Calculated properties

When BP (F-43m) is measured, the smallest direct gap is 4.25 eV (film, photo- and electroreflectance). At the HSE06@PBE level, zinc-blende boron phosphide shows a computed smallest direct gap of 4.325 eV.
At the r²SCAN level, Cu$_{3}$Se$_{2}$ (Cmm2) shows a computed band gap of 0.0 eV.
According to PET-OMAD-S (machine-learned potential), monoclinic Nb$_{6}$C$_{5}$ has an energy of formation of -0.7 eV/atom.
Experiment gives Si (Fd-3m) at ambient pressure a volume of 20.02 Å³/atom (300 K, diffraction). According to r²SCAN, silicon (Pm-3m) (pressure: 2.5 GPa) has a volume of 16 Å³/atom.
According to GGA-PBE, Mn$_{4}$ZnAl$_{11}$ (P4mm) has a net moment of 0.5 μB/atom.
When unstrained Sb2Se3 (Pnma) is measured, the volume is 26.92 Å³/atom (diffraction). According to MACE-MPA-0+D3(BJ) (machine-learned potential), orthorhombic antimony selenide (Pnma) (+1% (100) biaxial strain) has a volume of 28 Å³/atom.
At the revPBE level, C40 niobium disilicide (P6$_{2}$22) shows a density of states within about 0.2 eV of the Fermi level of 0.363 states/eV per atom.
According to GGA-PBE, InFeNP (Pmm2) (+3% biaxial strain in the (001) plane) has a density of states within about 0.2 eV of the Fermi level of 0.632 states/eV per atom and a mean Fermi velocity of 3.328 10⁵ m/s.
According to PET-OMAD-S (machine-learned potential), Ti$_{2}$CuZnSi$_{4}$ (P-4m2) (+3.6% (110) biaxial strain) has a volume of 14 Å³/atom.
According to GGA-PBEsol, Li$_{7}$NbO$_{6}$ (R3) (-1% (0001) biaxial strain) has a computed smallest direct gap of 4.098 eV.
As measured, CuAl (C2/m) has a volume of 14.03 Å³/atom (diffraction). According to AM05, CuAl (Pm-3m) has a volume of 13 Å³/atom.
At the HSE level, cubic CsPbBr3 (Pm-3m) shows a computed smallest direct gap of 2.267 eV.
According to GGA-PBEsol, K3AgCr2O8 (P-3m1) (remark: doubtful) has a hole mass (harmonic mean over directions) of 5.110 m_e.
At the SevenNet-0 (machine-learned potential) level, MoAl12 (Im-3) (-3% uniaxial strain along [111]) shows an energy relative to the unstrained cell of 2.600 meV/atom and a uniaxial stress, positive in tension of -1.607 GPa.
At the PBE+D3 level, GaAlSb2 (P-4m2) (remark: without LO-TO splitting) shows a top optical phonon of 321 cm-1.
At the PBE+U level, HfZnO$_{3}$ (R32) (uniaxial strain ∥ [0001]: +1.5%) shows a computed band gap of 3.8 eV.
At the GGA-PBEsol level, Ga$_{3}$PAsSb (P3m1) (remark: doubtful) shows an elastic constant C44 of 34.12 GPa, a Poisson's ratio (Hill average) of 0.263, a Vickers hardness (empirical estimate) of 5.548 GPa, a longitudinal speed of sound in a polycrystal of 4.729 km/s, a transverse speed of sound in a polycrystal of 2.683 km/s and an elastic Debye temperature of 309.3 K.
In the lab, PbF2 (Fm-3m) shows a shear modulus of 22.7 GPa (β), a Young's modulus of 60.6 GPa (β), a C11 of 88.8 GPa (fluorite, single crystal), a C12 of 47.2 GPa (cubic, single crystal, 300 K) and a C44 of 24.54 GPa (cubic, single crystal, 300 K). At the GGA-PBE level, PbF2 (Fm-3m) shows a shear modulus (Hill average) of 22.80 GPa, a Young's modulus (Hill average) of 61.50 GPa, an elastic constant C11 of 103.8 GPa, an elastic constant C12 of 49.80 GPa and an elastic constant C44 of 20.35 GPa.
According to GGA-PBE, BiPCr$_{2}$O$_{6}$ (R3) (remark: not the ground state) has a net moment of 0.6 μB/atom.
According to SevenNet-l3i5 (machine-learned potential), IrCuAl$_{2}$ (Cmmm) has a lowest optical phonon at the zone centre (negative if imaginary) of 52.63 cm⁻¹.
In experiments on SrGa2O4 (P21/c), the volume is 14.42 Å³/atom (diffraction). At the GGA-PBEsol level, strontium gallate (Cc) shows a volume of 14 Å³/atom.
According to GGA-PBEsol, Ga$_{2}$InN$_{3}$ (P-3m1) has a computed band gap of 0.2 eV.
According to GGA-PBE, CaMnS$_{3}$ (I4/m) has a volume of 19 Å³/atom.
According to MACE-MPA-0 (machine-learned potential), LiCuO$_{2}$ (P3m1) has an energy of formation of -1.1 eV/atom.